Simulation summary

formula, symmetry, case, method, result, experimental value
delta-GaSe, P63mc, +3% shear strain between [1-100] and [11-20], GLLB-SC, harmonic mean of the directional hole effective masses 0.323 m0, "GaSe (P63mc): hole mass 2.16 m_e (film, 1 layer, in the basal plane, room-temperature ARPES)"
CsRbCdNiF6, F-43m, spins alternating (001) planes, HSE06, maximum local spin moment 1.802 μB, -
TiZrPb2N4, P4mm, -, M05-2X, calculated E_g^dir 3.666 eV, -
LuY3S4Te2, P1, C2 order, HSE06, calculated energy gap 2.6 eV, -
ZrYSbO6, P-31c, -, HSE06, E_form -2.8 eV/atom, -
cesium tellurate (Cs2TeO4), I4/mmm, -, HSE06, calculated E_g^dir 3.221 eV; harmonic mean of the directional hole effective masses 1.601 m0, -
ordered AlSe0.5S0.5, Cm, -, r²SCAN+D3(BJ), CBM effective mass 0.48 m0, -
V2Lu, P6/mmm, -, PBEsol, ρ 8.939 g/cc; avg. NN distance r_NN 2.710 Å; a-axis lattice constant 4.499 Å; lattice parameter c 2.934 Å; average of the 2 shortest interatomic distances from the Lu site 2.934 Å, -